K2O5Se2 (space group P1, #1) by r2SCAN → r2SCAN gap without the coupling 3.91 eV
BaO3PdSr (space group C2/m, #12) by r2SCAN → r2SCAN gap without the coupling 0.55 eV
O6PbSnW (space group P-31c, #163) by r2SCAN → r2SCAN gap without the coupling 1.72 eV
PbSe3Tl4 (space group P4/ncc, #130) by r2SCAN → r2SCAN gap without the coupling 0.36 eV; vs experiment: band gap = 0.34 eV (tetragonal, single crystal, ellipsometry / UV-vis diffuse reflectance)
Ca6AsN2Br3 (space group C2/m) by r2SCAN → r2SCAN gap without the coupling 2.34 eV
CdH10C8O12 (space group P-1, #2) by r2SCAN → r2SCAN gap without the coupling 3.05 eV
I6Li3Lu (space group C2, #5) by r2SCAN → r2SCAN gap without the coupling 3.76 eV
O12PoY6 (space group R-3, #148) by r2SCAN → r2SCAN gap without the coupling 1.84 eV
K2HAsO4·6H2O (space group Cc) by r2SCAN → r2SCAN gap without the coupling 5.06 eV
Na2P2Ra (space group I4/mmm, #139) by r2SCAN → r2SCAN gap without the coupling 0.59 eV
empressite (AgTe) by r2SCAN → r2SCAN gap without the coupling 0.55 eV; vs experiment: band gap = 0.73 eV (orthorhombic)
AgAsF4O (space group P2_1/c, #14) by r2SCAN → r2SCAN gap without the coupling 2.19 eV
I3RbYb (space group Pnma, #62) by r2SCAN → r2SCAN gap without the coupling 0.93 eV
Ba2Bi2O7 (space group Imma, #74) by r2SCAN → r2SCAN gap without the coupling 0.60 eV
Sr4Se3S (space group P2/c) by r2SCAN → r2SCAN gap without the coupling 2.67 eV
NaGaP2Se6 (space group P-31c) by r2SCAN → r2SCAN gap without the coupling 1.49 eV
I3NaSr (space group P-6, #174) by r2SCAN → r2SCAN gap without the coupling 4.05 eV
CsSbCl4 (space group C2/m) by r2SCAN → r2SCAN gap without the coupling 3.81 eV
BiCa2LuO6 (space group P2_1/c, #14) by r2SCAN → r2SCAN gap without the coupling 2.54 eV
I3KTl2 (space group Immm, #71) by r2SCAN → r2SCAN gap without the coupling 3.00 eV
C26H24N6O4 (space group P-1, #2) by r2SCAN → r2SCAN gap without the coupling 2.08 eV
In3S6Sc (space group P2_1/m, #11) by r2SCAN → r2SCAN gap without the coupling 1.62 eV
RbCdCl2F (space group P4/mmm) by r2SCAN → r2SCAN gap without the coupling 3.19 eV
LiRhS2 (space group P-3m1, #164) by r2SCAN → r2SCAN gap without the coupling 1.08 eV